First-principles data

NbPd5Zn in P4/mmm was studied in PBEsol, where its density of states within about 0.4 eV of the Fermi energy equals 0.284 states/eV per atom. Sc8Se7N in Fmmm (close dopant pair) was studied in HSE06 (remark: doubtful: it includes the strain energy of another functional's geometry), where its energy change ΔE on forming the pair from isolated defects equals 0.015 eV. The (001) face of BaAu2SiSe4 in I222 (8.2 Å thick layer) was studied in TM, where its ionisation energy equals 5.4 eV. Pb2CuO2F2 in Fmmm was studied in v2-sregTM, where its density of states within about 0.4 eV of the Fermi energy equals 0.277 states/eV per atom. A Ti substitutional on Hf in ScHfTe4 in P2/m (1 of 4 replaced) was studied in r2SCAN+D3(BJ), where its density of states within about 0.4 eV of the Fermi energy equals 0.364 states/eV per atom. Within r2SCAN, Zn substituting for Ga in Ba3Ga3Si2TaO14 in P321 (1 in 6) is found to have a cell spin magnetic moment of 1 μ_B and a maximum site-projected spin moment of 0.284 μ_B. Within PBEsol, 4H-BaCrO3 in P63/mmc (remark: not the ground state) is found to have a density of states within about 0.4 eV of the Fermi energy of 0.441 states/eV per atom, a spin polarization ratio near the Fermi energy of 88.67 % and a maximum site-projected spin moment of 1.677 μ_B. Within r2SCAN, YCo2P2 in P4/nmm is found to have a net magnetic moment μ of 0.2 Bohr magnetons per atom. CsRbTe in P4/nmm was studied in r2SCAN, where its unit cell dimension a equals 6.186 Å and its lattice constant c equals 8.766 Å. Within HSE06+D3(BJ), an isolated sheet of TiCl2 in R3m (number of layers: 3) is found to have a calculated band gap of 1.3 eV. Within SCAN0, Sr8Sn4PO15 in Cmm2 is found to have a calculated HOMO-LUMO gap of 1.867 eV and a maximum site-projected spin moment of 0.382 μ_B. Within PBEsol, the (11-20) face of Mn6CN2 in P-31m (7.1 Å thick layer) is found to have a ⟨dNN⟩ of 1.889 Å, a slab thickness between the outermost nuclei of 5.955 Å and a shortest interatomic contact of 1.869 Å. A Ta substitutional on Mo in wolframite-type NiMoO4 in P2/c (1 of 4 replaced) was studied in HSE06 (remark: doubtful), where its calculated max. energy gap near EF equals 1.402 eV and its cell spin magnetic moment equals 7 μ_B. As measured, undoped NiMoO4 (P2/c) has a band gap of 1.7 eV (polycrystal, 295 K, optical reflectance edge). Within PBEsol, a neutral Hf vacancy defect in HfTa3Si2 in Fmm2 (simulation box of 36 atoms) is found to have a density of states within about 0.4 eV of the Fermi energy of 0.562 states/eV per atom. Within r2SCAN, TiMnGaC in P63mc (remark: doubtful) is found to have an atomic volume of 12 Å³ per atom. Within rSCAN, a Nb substitutional on Sn in CoSn2 in I4/mcm (with 25% niobium) is found to have a density of states within about 0.4 eV of the Fermi energy of 0.631 states/eV per atom. Within HSE06, the (11-20) surface of CaY3 in P-6m2 (5.4 Å film) is found to have a work function of 2.9 eV. Within PBEsol, neutral S on the As site in KAsS3 in P21 (simulation box of 30 atoms) is found to have a cell spin magnetic moment of 1 μ_B and a maximum site-projected spin moment of 0.213 μ_B. Within r2SCAN+D4+SOC, the (110) face of MgLaCuZn in F-43m (9.7 Å thick layer) is found to have a surface energy of 1.1 J/m2. A neutral Pt-on-Al antisite (4-fold site) in CaPtPdAl2 in P4/nmm (30-atom cell) was studied in HSEsol, where its density of states within about 0.4 eV of the Fermi energy equals 0.364 states/eV per atom. Within r2SCAN, a Fe substitutional on Rh in WRh3 in P63/mmc (1 of 18 replaced) is found to have an energy of substitution of 0.5 eV. A neutral As vacancy defect in Hf6CuAs2 in P31m (simulation box of 27 atoms) was studied in HSE06, where its density of states within about 0.4 eV of the Fermi energy equals 0.571 states/eV per atom. Within PBEsol, a neutral Bi vacancy defect in Pd9CuBi2 in P4/mmm (simulation box of 24 atoms) is found to have a density of states within about 0.4 eV of the Fermi energy of 0.884 states/eV per atom. Within HSE06, the (110) face of YHf4Ru5 in P4/mmm (9.1 Å thick layer) is found to have a calculated band gap of 0.0 eV. The (010) surface of ScTa2Ru in Immm (9.0 Å film) was studied in HISS, where its calculated band gap equals 0.0 eV. The (001) face of Sc2ZnN in Cmcm (13.3 Å thick layer) was studied in HSE12s, where its work function equals 3.5 eV. BaIn6Al2 in P4/mmm was studied in rev-vdW-DF2, where its density of states within about 0.4 eV of the Fermi energy equals 0.520 states/eV per atom. Within r2SCAN+rVV10, Zn3GaAl12 in P4/mmm is found to have a density of states within about 0.4 eV of the Fermi energy of 0.363 states/eV per atom. The neutral Kr interstitial in NaGeP in P3m1 (simulation box of 72 atoms) was studied in BEEF-vdW, where its calculated max. energy gap near EF equals 0.791 eV and its calculated HOMO-LUMO gap equals 0.791 eV. Within r2SCAN, Ga2SiSe in I-42d is found to have a me* of 0.19 m_e. Mo10CuRhAl4 in I-42m was studied in r2SCAN, where its ρ equals 8.545 g/cm^3, its ⟨dNN⟩ equals 2.512 Å, its unit cell dimension a equals 6.907 Å, its lattice constant c equals 10.05 Å, its average nearest-neighbor distance around Cu (CN = 14) equals 2.852 Å and its average nearest-neighbor distance around Rh (CN = 14) equals 2.875 Å. Within vdW-DF, a neutral Ga vacancy defect (site 2 of 3) in Ga5AlN6 in C222 (simulation box of 24 atoms) (remark: doubtful: the moment doesn't fit the electron count, so bands are partly filled on this k-mesh) is found to have a calculated max. energy gap near EF of 1.674 eV and a calculated HOMO-LUMO gap of 0.000 eV.